Computed values

ScInSe2 [P63/mmc], -2% biaxial strain in the (0001) plane by PBEsol (remark: without LO-TO splitting) -> highest zone-center phonon 304 cm⁻¹
Mg6ZrO8 [Fm-3m, #225] by vdW-DF2 (remark: without LO-TO splitting) -> highest zone-center phonon 657 cm⁻¹
F (fluorine) [P6_3/m, #176], at a pressure of 2 GPa by r2SCAN+D3(BJ) (remark: without LO-TO splitting) -> highest zone-center phonon 1041 cm⁻¹
LaCoO3 (lanthanum cobaltite) [Imma, #74], lattice parameters set to LaAlO3 values by PET-OMat-S (machine-learned potential) (remark: without LO-TO splitting) -> highest zone-center phonon 543 cm⁻¹; vs measured: unstrained LaCoO3 (R-3c): highest zone-centre phonon 677 cm⁻¹ (Raman)